Mo3ReS5Se3 (Pm) by PBE+D3(BJ) => a-axis length 5.521 Å, b-axis lattice constant 3.190 Å, cell length c 12.33 Å, ρ<sub>calc</sub> 6.665 g cm⁻³, nearest-neighbor distance averaged over all atoms 2.424 Å, β angle of the conventional unit cell 90.14 degrees
Sb2OSe2 (P4/nmm), -1% uniaxial strain along [100] by PBE+D4 => strain energy E<sub>s</sub> 0.638 meV atom⁻¹, uniaxial normal stress (compression negative) -0.897 GPa
GeSi<sub>2</sub> (P3m1) by DFT (LDA) => cell volume per atom 20.2 Å^3/atom
Hg<sub>6</sub>STe<sub>5</sub> (P-4m2) by DFT-PBEsol => cell volume per atom 33.1 Å^3/atom
WIrO<sub>6</sub> (P4/mmm), +1.2% uniaxial strain along [001] by PET-OMat-S (machine-learned potential) => strain energy E<sub>s</sub> 3.125 meV atom⁻¹, uniaxial normal stress (compression negative) 5.878 GPa
Sc<sub>2</sub>InN<sub>3</sub> (P-3m1), +3% biaxial strain in the (0001) plane by DFT (LDA) (remark: without LO-TO splitting) => top zone-centre optical mode 594 cm⁻¹
CaMgCl4 (C2/m), C2/m order with 50% unlike pairs by r²SCAN+rVV10 => orientationally averaged effective hole mass (harmonic average) 1.359 m_e, relative energy vs. P-3m1 ordering -10.58 meV atom⁻¹
HfSe2 (P63/mmc) by LAK (remark: doubtful: it includes the strain energy of another functional's geometry) => heat of formation -1.25 eV/atom
EuPt<sub>2</sub>Ge (Pnma) by PBE+U => net magnetization 1.75 μ_B/atom
orthorhombic zinc silicon nitride (Pna2<sub>1</sub>), +0.5% uniaxial strain along [100] by DFT-r2SCAN => maximum distance from N to its first-shell neighbors 1.753 Å, mean strain normal to the load axis -0.118 %
Li (P63/mmc) by vdW-DF-C09 => cell volume per atom 20.3 Å^3/atom; vs expt.: volume 21.34 Å³/atom (78 K, diffraction)
K4BePAs (R3m), +3.38% shear strain between [1-100] and [0001] by DFT-PBE => nearest-neighbor distance averaged over all atoms 2.776 Å, minimum first-shell distance around Be 1.990 Å, maximum distance from Be to its first-shell neighbors 2.097 Å
BeLa2As2Te (P-6m2) by DFT-PBEsol => heat of formation -0.83 eV/atom
Ti2NbVN4 (C2/m), +1.6% biaxial strain in the (100) plane by DFT-r2SCAN => N(E) within ~0.2 eV of E<sub>F</sub> 0.449 states/eV per atom, strain energy E<sub>s</sub> 7.281 meV atom⁻¹, half-trace of the in-plane stress tensor (compression negative) 7.739 GPa
Mn₂CoFeGe₂ (P-6m2) by MACE-MPA-0 (machine-learned potential) => bulk modulus K 133 GPa
SnSi7 (Pm), +1.5% biaxial strain in the (100) plane, other dimensions held by GFN1-xTB (tight binding) => strain energy E<sub>s</sub> 5.891 meV atom⁻¹, half-trace of the in-plane stress tensor (compression negative) 2.638 GPa
MgNiHfO<sub>4</sub> (P4<sub>1</sub>22) by DFT-r2SCAN => net magnetization 0.29 μ_B/atom
ordered FeHf<sub>0.5</sub>Ti<sub>0.5</sub>O<sub>3</sub> (R3), at 4.5 GPa by MACE-MPA-0 (machine-learned potential) (remark: doubtful: it relaxed to a cell whose proportions differ from the given one's by over 8%) => cell volume per atom 11.2 Å^3/atom
ordered AlSe<sub>0.5</sub>S<sub>0.5</sub> (P-6m2), at 2 GPa by PBE+D3(BJ) (remark: without LO-TO splitting) => top zone-centre optical mode 497 cm⁻¹
HfGeO4 (P-421m) by DFT-PBE => Debye temperature (elastic) 556.8 K
WMoTe4 (P-6m2), -2.25% biaxial strain in the (0001) plane by DFT-PBE => effective mass of electrons 0.40 m_e
ordered Hf<sub>0.5</sub>Zr<sub>0.5</sub>O<sub>2</sub> (I-4m2) by DFT-r2SCAN => cell volume per atom 14.2 Å^3/atom
Zn2SnGeO6 (R3), at 12 GPa by PW91 => calculated electronic band gap 2.05 eV
ordered PtS<sub>0.75</sub>SeTe<sub>0.25</sub> (Cm) by LAK => N(E) within ~0.4 eV of E<sub>F</sub> 0.268 states/eV per atom